DFT results

HSE06 run on ZnHgCdS₃ (space group Pmm2, No. 25), Au_Zn defect (site 2 of 2), 1 of 4 replaced (remark: doubtful: the moment doesn't fit the electron count, so bands are partly filled on this k-mesh) finished: calculated widest gap near the Fermi level = 0.746 eV, calculated gap between filled and empty levels = 0.000 eV, net spin moment of the cell = 0.500 μB, largest spin moment on one atom = 0.158 μB
r²SCAN run on Cd₈O₂SeS₅ (space group Pm, No. 6) finished: mean electron mass = 0.13 electron masses
LC-ωPBE run on PuK₂Cl₆ (space group C2/m, No. 12) finished: calculated widest gap near the Fermi level = 8.940 eV, calculated gap between filled and empty levels = 8.940 eV, largest spin moment on one atom = 3.917 μB
WC run on Zn₃Mg₆Sr₂ (space group P6̄2m, No. 189) (remark: doubtful: it includes the strain energy of another functional's geometry) finished: energy of formation = -0.04 eV per atom
GGA-PBEsol run on A15 IrTi₃, Zn_Ir defect, 1 of 8 replaced finished: substitution energy = 1.68 eV
SG4 run on Pd₄TiZrHfAs₄ (space group P1, No. 1), V_As× defect (next to 4 Pd, 2 Ti and 2 Zr), 33 atoms/cell finished: calculated gap between filled and empty levels = 0.000 eV
GGA-PBEsol run on GaInZnSe₃Te (space group P1, No. 1), Seᵢ× defect, 35-atom simulation cell, with respect to the elemental phases finished: defect formation energy = 1.24 eV
HSE06+D3(BJ) run on hexagonal Sb2Te (space group P-3m1), Be substituting for Sb (site 1 of 3), 1 in 24 finished: substitution energy = 1.25 eV
MS1 run on SiO₂ (silicon dioxide) (space group P1, No. 1), Sn_Si defect (site 1 of 4), 1 of 16 replaced (remark: doubtful: it includes the strain energy of another functional's geometry) finished: substitution energy = 4.93 eV
HSE06 run on Al₈Ni₂PtIrRu₄ (space group Fmm2, No. 42) finished: density of states within about 0.4 eV of the Fermi level = 0.170 states/eV per atom
HSE12 run on Ga₂AgSc₈ (space group C2/m, No. 12), (110) slab, d_slab = 13.3 Å (remark: doubtful: it includes the strain energy of another functional's geometry) finished: surface energy = 1.36 J/m²
r2SCAN+SOC run on Ta2Ru5As (space group Pbam), Ti substituting for Ta, 1 in 8 (remark: doubtful: it includes the strain energy of another functional's geometry) finished: substitution energy = -0.37 eV
r²SCAN run on TaZr₄Hf₃N₈ (space group P3m1, No. 156), O_N defect (site 3 of 8), x_O = 12.5% finished: lattice constant a = 3.127 Å, lattice constant c = 22.06 Å, mean distance from the doped site to its 6 nearest neighbours = 2.316 Å, change in volume per atom = 0.207 %
BEEF-vdW run on Nb5Mo4 (space group P-3m1), (10-10) surface, 7.8 Å film (remark: doubtful: it includes the strain energy of another functional's geometry) finished: surface energy = 2.88 J/m²
GGA-PBEsol run on PtY₂Te (space group R3̄m, No. 166), (101̄0) slab, d_slab = 10.6 Å finished: density of states within about 0.2 eV of the Fermi level = 0.546 states/eV per atom
rev-vdW-DF2 run on Cu2MoCl6 (space group R-3) finished: energy of formation = -0.82 eV per atom
AK13 run on HfO2 (space group P42/nmc), W substituting for Hf, 1 in 16 finished: calculated widest gap near the Fermi level = 2.650 eV, calculated gap between filled and empty levels = 2.650 eV [experimental value: undoped HfO2 (monoclinic, P21/c): band gap = 5.8 eV]
r2SCAN+D3(BJ)-ATM+SOC run on TaTi3C4 (space group Cmmm) finished: density of states within about 0.4 eV of the Fermi level = 0.227 states/eV per atom
MS-PBEl run on Cu₂CeSi₂ (space group I4/mmm, No. 139), (100) slab, d_slab = 6.0 Å (remark: doubtful: it includes the strain energy of another functional's geometry) finished: surface energy = 1.67 J/m²
r²SCAN run on BaPd2Cu3 (space group P6/mmm), Au substituting for Pd, 1 in 12 finished: density of states within about 0.4 eV of the Fermi level = 0.281 states/eV per atom
r2SCAN+SOC run on SnV₈ (space group I4/mmm, No. 139), (101) slab, d_slab = 11.5 Å finished: calculated band gap = 0.00 eV
r²SCAN run on Cs₄SeSO₆ (space group P3m1, No. 156) finished: energy of mixing from Cs2SO3 and Cs2SeO3 in the P-3m1 structure = 0.996 meV/atom
PET-OMat-S (machine-learned potential) run on In₂LaCsI₆ (space group R3, No. 146) finished: elastic constant C44 = 3.53 GPa, Poisson's ratio (Hill average) = 0.386
HSE06 run on Pt7Ni2 (space group P-31m), (11-20) surface, 7.1 Å film finished: density of states within about 0.2 eV of the Fermi level = 0.494 states/eV per atom, spin polarisation near the Fermi level = -33.14 %, largest spin moment on one atom = 1.515 μB
HSE06 run on Ga₄ZnMgO₈ (space group C2/m, No. 12), Mg_Ga× defect (4-fold site), 28 atoms/cell finished: calculated widest gap near the Fermi level = 2.942 eV, calculated gap between filled and empty levels = 0.650 eV, net spin moment of the cell = 1 μB, largest spin moment on one atom = 0.275 μB [experimental value: undoped Ga4ZnMgO8 (alloy, Fd-3m): band gap = 4.75 eV (optical absorption)]
r²SCAN run on Ni5In (space group Cmmm), (100) surface, 3.6 Å film (remark: doubtful) finished: surface energy = 1.87 J/m²
AM05 run on ZrO₂ (zirconium oxide) (space group P4₂/nmc, No. 137) finished: calculated widest gap near the Fermi level = 4.006 eV, calculated gap between filled and empty levels = 4.006 eV [experimental value: band gap = 5.8 eV (tetragonal)]
r²SCAN run on CaCo2B2N (space group I4/mmm), (100) surface, 3.4 Å film finished: work function = 3.83 eV
GAM run on W₃Ta₄Ti₄ (space group C2/m, No. 12), (110) slab, d_slab = 4.5 Å finished: density of states within about 0.2 eV of the Fermi level = 1.462 states/eV per atom
HSE06 run on Tl2Cu2ZrS4 (space group C2/m), (010) surface, 5.6 Å film finished: calculated smallest direct gap = 2.138 eV
r²SCAN run on Cu₅Co₂ (space group C2/m, No. 12), (001) slab, d_slab = 7.6 Å finished: work function = 4.53 eV
vdW-DF3-opt1 run on Pb5STe4 (space group R-3m) (remark: doubtful: it includes the strain energy of another functional's geometry) finished: energy of formation = -0.43 eV per atom